First-principles data

## NbMnGe [P-62m, No. 189], (10-10) facet, 11.0 Å slab
DFT-PBE results
electron work function: 3.78 eV

## LaRu<sub>2</sub>P<sub>2</sub> [I4/mmm, No. 139], (101) facet, 11.3 Å slab
DFT-PBEsol results
electron work function: 4.70 eV

## Cu<sub>2</sub>Zn [Cmcm, No. 63], (001) facet, 7.4 Å slab
DFT-PBEsol results
electron work function: 4.57 eV

## rutile VO2 [P42/mnm], (100) surface, 4.5 Å film
DFT-PBE results
electron work function: 5.25 eV
expt.: VO2 (P21/c): work function = 4.81 eV

## hcp Ag [P63/mmc], (10-10) surface, 7.4 Å film
DFT-PBEsol results
electron work function: 4.51 eV
expt.: Ag (Fm-3m): work function = 4.35 eV (UPS)

## VCoNiSi<sub>6</sub> [I4mm, No. 107], (100) facet, 3.6 Å slab
DFT-r2SCAN results
electron work function: 4.59 eV

## FeSi2 [Fm-3m], (111) surface, 12.4 Å film
DFT-PBE results
electron work function: 5.00 eV
expt.: FeSi2 (Cmce): work function = 4.7 eV (film, ultraviolet photoelectron spectroscopy)

## SrGaAl [P-6m2, No. 187], (11-20) facet, 10.9 Å slab
DFT-PBEsol results
electron work function: 3.72 eV

## Y<sub>2</sub>In [P6<sub>3</sub>/mmc, No. 194], (11-20) facet, 10.6 Å slab
vdW-DF-C09 results
electron work function: 3.04 eV

## TaNb<sub>2</sub>N<sub>3</sub> [Cm, No. 8], (010) facet, 4.4 Å slab
DFT-PBEsol results
electron work function: 3.99 eV

## Co<sub>3</sub>Fe [Pm-3m, No. 221], (111) facet, 4.0 Å slab
DFT (LDA) results
electron work function: 3.92 eV

## PdNi<sub>4</sub> [R-3m, No. 166], (10-11) facet, 4.5 Å slab
DFT-PBE results
electron work function: 4.86 eV

## Mn<sub>2</sub>GaAl [Pmmm, No. 47], (110) facet, 10.9 Å slab
DFT-PBE results
electron work function: 4.53 eV

## WMoSi<sub>4</sub> [C2/m, No. 12], (100) facet, 15.8 Å slab
WC results
electron work function: 4.51 eV

## Li<sub>2</sub>IrReO<sub>6</sub> [R-3, No. 148], (11-20) facet, 10.3 Å slab
DFT (LDA) results
electron work function: 5.85 eV

## RuNiAl<sub>2</sub> [P4/mmm, No. 123], (110) facet, 4.2 Å slab
vdW-DF-cx results
electron work function: 4.68 eV